Computed values

ThCr2Si2-type BaPd2As2 (I4/mmm), neutral vacant palladium site (Va_Pd), 25 atoms per supercell, pure elements as reference | DFT-PBE | energy of formation 0.83 eV
Ta2MoCo9 (R-3m) | SevenNet-l3i5 (machine-learned potential) | atomic volume 11.9 Å³/atom
AgCuSn(001) (I4/mmm), 6.4 Å thin film | DFT-PBE | γ_surf 0.38 J m-2
Ca2SnO4 (dicalcium stannate) (Pbam), (010) surface, 14.5 Å thin film | DFT-PBEsol | conduction band minimum below the vacuum level 2.36 eV
θ-Al2O3 (C2/m), (001) surface, 11.0 Å film | HSE06@PBE | calculated bandgap 4.52 eV; vs measured: bulk Al2O3 (θ, C2/m): band gap = 7.4 eV
monoclinic GaAlO3(001), 16.5 Å thin film | DFT (LDA) | γ_surf 2.40 J m-2
Zr2Ti2CrN5(010) (Immm), 6.5 Å thin film | DFT (r2SCAN) (remark: doubtful: it includes the strain energy of another functional's geometry) | γ_surf 1.39 J m-2
Fe2Co(100) (Fmmm), 7.1 Å thin film | DFT-PBE | mean density of states in a window of roughly ±0.2 eV centred on EF 0.967 states/eV per atom | spin polarisation in the vicinity of the Fermi level -70.09 % | largest local spin magnetic moment μ_spin 2.943 Bohr magnetons
CsCl-type caesium bromide (Pm-3m), selenium atom occupying a bromine lattice site (Se_Br), sublattice concentration 1/16 | DFT-PBEsol | net magnetic moment of the simulation cell (spin only) 0.997 Bohr magnetons | largest local spin magnetic moment μ_spin 0.469 Bohr magnetons
WMo4C5 (Amm2), neutral C vacancy (site 1 of 3), 30-atom cell, from the pure elements | SevenNet-l3i5 (machine-learned potential) | energy of formation 1.61 eV
YScNb2O8 (P2) | DFT-PBEsol (remark: doubtful) | unit-cell edge length b 5.407 angstrom
PbCl2, sheet | DFT-PBEsol | calculated maximum gap around the Fermi energy 2.918 eV | calculated energy separation between the highest filled and lowest empty states 2.918 eV
rock salt caesium iodide(001), 7.8 Å thin film | HSE06+D3(BJ) | conduction band minimum below the vacuum level 1.29 eV; vs measured: CsI (Pm-3m): electron affinity = 0.1 eV
β-LiAg (Pm-3m) | DFT (r2SCAN) | mean density of states in a window of roughly ±0.2 eV centred on EF 0.277 states/eV per atom | mean Fermi speed 10.75 10⁵ m/s
r-boron nitride (R3m), neutral vacant nitrogen site (Va_N), B-rich environment, 32 atoms per supercell | rev-vdW-DF2 | energy of formation 5.14 eV
CuInSe2 (copper indium selenide) (R3m) | DFT-PBE | E_f -0.39 eV/atom; vs measured: CuInSe2 (I-42d): formation enthalpy = -200 kJ/mol
TiFe (Pm-3m) | r2SCAN+rVV10 (remark: doubtful: it includes the strain energy of another functional's geometry) | E_f -0.25 eV/atom; vs measured: formation enthalpy = -45 kJ/mol (at 298 K, by solution calorimetry)
t-hafnium dioxide(100), 7.1 Å thin film | HSE06@PBE | ionization potential (IP) 7.08 eV
anti-CdCl2-type cesium monoxide(11-20), 14.4 Å thin film | HSE06@PBE | conduction band minimum below the vacuum level 1.20 eV; vs measured: Cs2O (R-3m): electron affinity = 0.6 eV (approximate)
NbWS3Te (P3m1), arsenic atom occupying a sulfur lattice site (As_S) (site 1 of 3), sublattice concentration 1/12 | DFT-PBEsol (remark: doubtful: it includes the strain energy of another functional's geometry) | substitutional energy 2.09 eV
Au (gold) (I4/mmm), (001) surface, 10.1 Å thin film | DFT-PBE | vacuum work function 4.84 eV; vs measured: Au (fcc, Fm-3m): work function = 5.47 eV (single crystal, (001) face)
wurtzite aluminium arsenide | revPBE | calculated bandgap 1.71 eV; vs measured: AlAs (zinc blende, F-43m): band gap = 2.2 eV (300 K)
tetragonal bismuthyl iodide, two-dimensional (2D) nanosheet, 3-layer stack | r2SCAN+rVV10 | calculated smallest valence-to-conduction band gap at the same k-point 2.202 eV; vs measured: bulk BiOI (P4/nmm): smallest direct gap = 1.94 eV (298 K, optical absorption)
Fe2Co3PtNi2 (Pmmm) | MACE-MPA-0 (machine-learned potential) | G_VRH 92.16 GPa | Hill-averaged Young's modulus 239.2 GPa | ν_VRH 0.297
ScIn2Al3N6 (P31m), neutral vacant indium site (Va_In), 36-atom supercell | DFT-PBEsol | net magnetic moment of the simulation cell (spin only) 3 Bohr magnetons
ordered TiSi0.5Sn0.5(100) (Pmn2_1), 3.8 Å thin film | PET-MAD-S 1.6 (machine-learned potential) | γ_surf 1.35 J m-2
GeSi5 (Imm2), (010) surface, 11.7 Å film, hydrogen-capped | hybrid DFT (HSE06) | ionization potential (IP) 4.98 eV
Pt2Mo-type VNi2(010) (Immm), 3.5 Å thin film | DFT-PBEsol | calculated bandgap 0.00 eV
HfTiSi4 (P2/c), Ta substituting for Ti, 1 in 4 | PET-MAD-S 1.6 (machine-learned potential) | substitutional energy -0.01 eV
ordered Hf0.5Zr0.5O2(010) (P2_1/m), 3.6 Å thin film | DFT-PBE | conduction band minimum below the vacuum level 2.43 eV
HfZrTiGeO8 (I-4) | SevenNet-l3i5 (machine-learned potential) | bulk modulus 205 GPa
ZrSnS4 (P2/m), sheet, 1 layer | rev-vdW-DF2 | conduction band minimum below the vacuum level 6.55 eV